| compound | space group | system | theory | computed energy gap [eV] | experimental value |
|---|---|---|---|---|---|
| monoclinic ScHf2Zn9(100) slab | C2/m | 8.4 Å film | DFT-HSE06 | 0.00 | - |
| ferroelectric orthorhombic HfO2(110) slab | - | 10.9 Å film | DFT-r2SCAN | 4.39 | bulk HfO2 (phase not stated): band gap 5.65 eV (indirect) |
| tetragonal SrAuZn2Sn(100) slab | I4mm | 4.4 Å film | DFT-HSE06 | 0.00 | - |
| CdSnTe2 | P4/mmm | - | DFT-HSE06 | 0.00 | - |
| tetragonal Mg5Pd4In4(110) slab | I4/m | 8.6 Å film | DFT-r2SCAN | 0.00 | - |
| tetragonal TaNbCrFe(110) slab | P4mm | 6.5 Å film | HISS | 0.00 | - |
| trigonal Sc3Ag3TeSe5 | P31m | - | evGW0@PBEsol | 1.72 | - |
| Ni2Sn3 | - | (0001) slab, about 12 Å thick | HSE12s | 0.00 | - |
| tetragonal La4PdNi(101) slab | P4/mcc | 7.1 Å film | DFT-r2SCAN | 0.00 | - |
| orthorhombic Cu2SiSe3(100) slab | Cmc2_1 | 5.7 Å film | r2SCAN+D4 | 1.37 | - |
| tetragonal Sr2IrN2 | I4/mmm | - | TM | 0.00 | - |
| cubic TiVRuSn(110) slab | F-43m | 8.9 Å film | DFT-HSE06 | 0.00 | - |
| rhombohedral ScTlSe2 | R-3m | - | evGW@r2SCAN | 1.19 | - |
| rhombohedral Cs5CuBi2(11-20) slab | R-3m | 6.4 Å film | DFT-HSE06 | 0.43 | - |
| orthorhombic ordered In0.4Ga0.6P | Imm2 | - | DFT-HSE06 | 1.92 | In0.4Ga0.6P (alloy, F-43m): optical gap 1.85 eV (continuous film 3-3.5 nm thick on GaP(111), made by In ion implantation and annealing, optical absorption edge extrapolation) |
| SrSn2Se3 | - | (010) slab, about 11 Å thick (on the ordered crystal's own axes), with S for the outermost Se | HSE12 | 1.60 | - |
| trigonal NbV5 | P-3m1 | - | SOGGA | 0.00 | - |
| monoclinic BaAg2SnS2Se2(100) slab | C2 | 4.1 Å film | DFT-HSE06 | 2.82 | - |
| Pb2SeTe | I41/amd | (100) surface, 15.7 Å film | DFT-PBEsol | 0.49 | bulk PbSe0.5Te0.5 (alloy, Fm-3m): band gap 0.3 eV (300 K, optical gap) |
| monoclinic In2Ga2Se5Te | Cm | - | HISS | 1.19 | - |
| monoclinic HgZn2Se3 | Cc | - | DFT-HSE06 | 1.35 | - |
| tetragonal HfPd5In4(110) slab | P4/mmm | 9.4 Å film | DFT-r2SCAN | 0.00 | - |
| tetragonal Ta5VMo4(110) slab | P4/mmm | 9.0 Å film | WC | 0.00 | - |
| orthorhombic ZnWSe4 | Pnc2 | - | DFT-HSE06 | 0.00 | - |